{"formula": "Cu3 Nb1", "sg": "P4/mmm, No. 123", "xc": "SG4", "lowest q = 0 optical phonon frequency ν_opt (minus sign if imaginary) [cm⁻¹]": 132.8}
{"formula": "Os1 P4 Ru1", "sg": "P2/m, No. 10", "case": "with the lattice vectors of OsRuAs4", "xc": "GW (G₀W₀@HSE06)", "calculated bandgap [eV]": 1.06}
{"formula": "Se1 Si1 Th1", "sg": "I4/mmm, No. 139", "case": "applied [110]–[001] shear of +3%", "xc": "r²SCAN", "remark": "without LO-TO splitting", "highest optical phonon frequency at Γ [cm⁻¹]": 314}
{"formula": "Au2 Ca1 Ga2 Sr1", "sg": "P-3m1, No. 164", "xc": "optPBE-vdW", "electronic DOS in a window of about ±0.2 eV centered on the Fermi energy [states/eV per atom]": 0.550}
{"formula": "Cu1 La2 O2", "sg": "I4/mmm, No. 139", "case": "with the lattice vectors of La2ZnO2", "xc": "PBEsol", "phonon-limited electrical resistivity ρc at 300 K [μΩ-cm]": 802.6, "dimensionless electron–phonon coupling λel-ph": 0.583}
{"formula": "Al1 B1 N2", "sg": "Pm, No. 6", "xc": "r²SCAN+rVV10", "shortest B–X distance (X in the first shell) [Å]": 1.370, "longest center-to-vertex distance in the B coordination polyhedron [Å]": 1.370}
{"formula": "Al1 B1 P2", "sg": "R3m, No. 160", "case": "at a pressure of 6 GPa", "xc": "HSE06", "calculated minimum direct band gap [eV]": 2.513}
{"formula": "F3 Lu1", "sg": "P-3m1, No. 164", "xc": "r²SCAN", "average high-frequency dielectric constant": 2.341, "n_avg (long-wavelength limit, mean over directions)": 1.530, "optical birefringence (extraordinary minus ordinary)": -0.001, "experiment": "F3 Lu1 (Pnma): electronic permittivity = 2.529 (along a, 295 K, polarized infrared reflectance), refractive index = 1.525 (at 589 nm)"}
{"formula": "Co1 S1", "sg": "P4/nmm, No. 129", "xc": "HISS", "magnetic moment [μB per atom]": 0.35}
{"formula": "Mo5 Nb2 Ta1", "sg": "I4/mmm, No. 139", "case": "-0.5% equibiaxial strain in (001)", "xc": "PBEsol", "lowest q = 0 optical phonon frequency ν_opt (minus sign if imaginary) [cm⁻¹]": 133.1}
{"formula": "Al2 Ga1 P2 Sb1", "sg": "I-4m2, No. 119", "case": "at a pressure of 1 GPa", "xc": "HSE06", "calculated bandgap [eV]": 1.60}
{"formula": "Sc3 Si1", "sg": "Pm-3m, No. 221", "xc": "mBEEF", "formation enthalpy [eV/atom]": -0.30}
{"formula": "Ir3 Ru1", "sg": "Cmmm, No. 65", "xc": "r²SCAN", "average volume per atom [Å³/atom]": 14.0}
{"formula": "Ge1 O6 Sc2 Zn1", "sg": "R3, No. 146", "case": "applied [11-20]–[1-100] shear of +5.4%", "xc": "r²SCAN+D3(BJ)-ATM", "average high-frequency dielectric constant": 4.289, "n_avg (long-wavelength limit, mean over directions)": 2.071}
{"formula": "layered LiMoO2", "sg": "R-3m", "case": "at 6 GPa", "xc": "PBEsol", "average volume per atom [Å³/atom]": 8.5}
{"formula": "As3 La6 Sb1 Se2", "sg": "C2, No. 5", "case": "with the lattice vectors of Y6SbAs3Se2", "xc": "r²SCAN", "remark": "without LO-TO splitting", "highest optical phonon frequency at Γ [cm⁻¹]": 231}
{"formula": "Bi1 Ni2 P1 Te2", "sg": "Pm, No. 6", "xc": "HSE06", "calculated bandgap [eV]": 0.00}
{"formula": "Ge1 O4 Zr1", "sg": "Cmmm, No. 65", "case": "-0.75% equibiaxial strain in (010)", "xc": "PBEsol", "energy relative to the unstrained structure [meV atom⁻¹]": 2.667, "average in-plane stress (tensile positive) [GPa]": -5.064}
{"formula": "In2GaAsBi2", "sg": "I-4m2", "case": "on the lattice of In2GaAsSb2", "xc": "r²SCAN", "lowest q = 0 optical phonon frequency ν_opt (minus sign if imaginary) [cm⁻¹]": 24.16}
{"formula": "Ba4MgAl", "sg": "P4/mmm", "case": "on the lattice of Ba4MgIn", "xc": "HSE06", "calculated bandgap [eV]": 0.00}
{"formula": "Ge1 P1 Te3", "sg": "R-3, No. 148", "case": "biaxially strained by +3% in the (0001) plane, cell otherwise fixed", "xc": "r²SCAN+D3(BJ)", "remark": "doubtful: it relaxed to a cell whose proportions differ from the given one's by over 8%", "lowest q = 0 optical phonon frequency ν_opt (minus sign if imaginary) [cm⁻¹]": 35.64}
{"formula": "Pt2Ge", "sg": "I4/mmm", "xc": "TASK", "electronic DOS in a window of about ±0.2 eV centered on the Fermi energy [states/eV per atom]": 0.236, "⟨vF⟩ [10⁵ m/s]": 11.71}
{"formula": "In1 Mg1 Pt2", "sg": "I4/mmm, No. 139", "xc": "HSE06", "lowest q = 0 optical phonon frequency ν_opt (minus sign if imaginary) [cm⁻¹]": 78.07}
{"formula": "cubic Hf3N4", "case": "uniaxial ε_[110] = +3%, ε⊥ = 0", "xc": "HSE06", "calculated minimum direct band gap [eV]": 1.934, "energy relative to the unstrained structure [meV atom⁻¹]": 9.465, "uniaxial tensile stress (negative in compression) [GPa]": 8.097, "experiment": "unstrained Hf3N4 (cubic Th3P4 type, I-43d): band gap = 1.8 eV (nearly direct; spectroscopy combined with theory, soft X-ray spectroscopy)"}